crystal; symmetry; system; functional; volume [Å³/atom]; lab value
Zr₃Ir₄Ge₄; Immm, orthorhombic; -; GGA-PBEsol; 16.4; -
Mg₂Zr₂NiPdIn₂; P4̄m2, tetragonal; -; r²SCAN; 18.8; -
NbPd6Cu; Amm2; -; PET-OMat-S (machine-learned potential); 15.2; -
ordered In₀.₅Al₀.₅As; P3m1, trigonal; (112̄0) in-plane biaxial strain of -3%; GGA-PBEsol; 24.6; -
PdCu; R3̄m, rhombohedral; under 9 GPa pressure; GGA-PBEsol; 12.6; PdCu (Pm-3m) at ambient pressure: volume = 13.34 Å³/atom (diffraction)
Mg₃ZnIn₂P₂N₈; P1, triclinic; -; GGA-PBEsol; 11.8; -
La₂AlSi₂; Immm, orthorhombic; -; GGA-PBEsol; 22.7; -
TiW₂CuCo₈; P3m1, trigonal; -; MACE-MPA-0 (machine-learned potential); 12.0; -
Mg3Pd4Ga2; P-3m1; -1.2% biaxial strain in the (0001) plane; HSE12; 15.3; -
Au5Al3; P4/mmm; -; HSE; 16.5; -
NbNi₄Al; F4̄3m, cubic; -; GGA-PBEsol; 12.1; -
Ni₆AgAu; P4/mmm, tetragonal; ISPIN = 1; r²SCAN; 12.1; -